Ag (Fm-3m) by DFT-LDA -> atomic volume 16 Å³/atom [expt.: volume 17.06 Å³/atom (diffraction)]